DFT results

C7H4Br2O in P2_1/m by rVV10 => atomic volume 12.6 Å3/atom; vs lab value: volume 12.96 Å³/atom (123 K, diffraction)
CaNiF5 in Immm by r²SCAN => mass density 3.330 g/cm³, avg. NN distance rNN 1.884 Å, lattice parameter a 3.915 Å, unit-cell parameter b 6.181 Å, lattice parameter c 7.986 Å, average Ni-site bond length (6 nearest neighbors) 1.859 Å
Mo3Se4Te2 in P3m1 by optB88-vdW => theoretical band gap Eg 0.43 eV
Na2TiN2 in P-3m1, on the lattice of Cu2TiN2 by HSE06 (remark: doubtful: the result may have an error that comes from the set-up or the analysis) => C44 60.05 GPa
TiW2Si2C5 in P3m1 by PET-OMat-S (machine-learned potential) => incompressibility 197 GPa
Zn2Hg3SSe4 in R3m by MACE-MPA-0 (machine-learned potential) => atomic volume 27.1 Å3/atom
Al3CuSc2 in P3m1 by HSE06 => incompressibility 84 GPa
Cd3Ir2Sc3 in P-62m by MACE-MPA-0 (machine-learned potential) => C44 35.00 GPa, Poisson's ratio (Voigt–Reuss–Hill average) 0.319, longitudinal sound velocity vl (polycrystalline) 3.968 km/s, transverse acoustic velocity vT in polycrystalline form 2.044 km/s, θD from elastic constants 252.9 K
ZnAg2SiTe3S in P1 by HSE06 => theoretical band gap Eg 1.78 eV
TaGe2 in Pnma, +1% uniaxial strain along [100] by PET-OMAD-S (machine-learned potential) => atomic volume 16.6 Å3/atom; vs lab value: unstrained TaGe2 (P6222): volume 15.79 Å³/atom (diffraction)
SnZnCu2Se2Te2 in C2, +2.25% strain along the [001] axis, no transverse cell relaxation by HSE06 => theoretical minimum direct energy gap 0.517 eV
Au5Co4 in I4/mmm by SevenNet-0 (machine-learned potential) => arithmetic mean of the Voigt and Reuss shear moduli 25.06 GPa, polycrystalline Young's modulus (Hill) 69.96 GPa, C11 154.0 GPa, C12 120.8 GPa, C13 103.9 GPa, C33 105.3 GPa